formula	symmetry	case	functional	remark	result	experiment
VPt2S6	#12	-	r²SCAN+D3(BJ)	-	ΔE_f -0.6 eV/atom	-
orthorhombic zirconium molybdate	-	(001) biaxial strain, ε = -0.8%	PBEsol	-	mean atomic volume 18 A^3/atom	unstrained ZrMo2O8 (Pmn21): volume = 17.87 Å³/atom (diffraction)
DyYV2O8	#119	-	HISS	-	computed bandgap 4.9 eV	-
TaRh	#11	-	LDA	doubtful: it includes the strain energy of another functional's geometry	ΔE_f -0.5 eV/atom	-